hexagonal FeO2Zn (space group P-6m2, #187), on the lattice of MnZnO2 / DFT (r2SCAN) / density of states within about 0.2 eV of the Fermi level: 0.788 states/eV per atom / mean Fermi velocity: 1.632 10⁵ m/s / spin polarisation near the Fermi level: -96.20 % / largest spin moment on one atom: 3.693 μB
L12 FePd3, -1.2% biaxial strain in the (001) plane / DFT (PBE) / density of states within about 0.2 eV of the Fermi level: 0.916 states/eV per atom / mean Fermi velocity: 2.957 10⁵ m/s / spin polarisation near the Fermi level: -50.24 % / largest spin moment on one atom: 3.284 μB / energy relative to the unstrained cell: 2.682 meV/atom / mean in-plane stress, positive in tension: -2.442 GPa [experimental value: unstrained FePd3 (ordered AuCu3 type, Pm-3m): ordered moment = 2.73 μB (for Fe)]
monoclinic MoN5Zr4 (space group C2/m, #12), on the lattice of HfZr4N5 / DFT (PBEsol) / density of states within about 0.2 eV of the Fermi level: 0.454 states/eV per atom
orthorhombic Ge2MoRuSi2 (space group Amm2, #38) / DFT (PBEsol) / density of states within about 0.2 eV of the Fermi level: 0.557 states/eV per atom
trigonal SSe3VW (space group P3m1, #156) / DFT (PBE) / density of states within about 0.2 eV of the Fermi level: 0.190 states/eV per atom / spin polarisation near the Fermi level: -27.34 % / largest spin moment on one atom: 1.077 μB
rhombohedral Hf2N5TaTi2 (space group R3m, #160) / DFT-LDA / density of states within about 0.2 eV of the Fermi level: 0.361 states/eV per atom
D022 TaAl3 (space group I4/mmm) / revTPSS / density of states within about 0.2 eV of the Fermi level: 0.165 states/eV per atom / mean Fermi velocity: 3.603 10⁵ m/s
orthorhombic IrRu4W (space group Amm2, #38), -1.2% uniaxial strain along [100] / revTPSS / density of states within about 0.2 eV of the Fermi level: 0.808 states/eV per atom / energy relative to the unstrained cell: 3.613 meV/atom / uniaxial stress, positive in tension: -7.036 GPa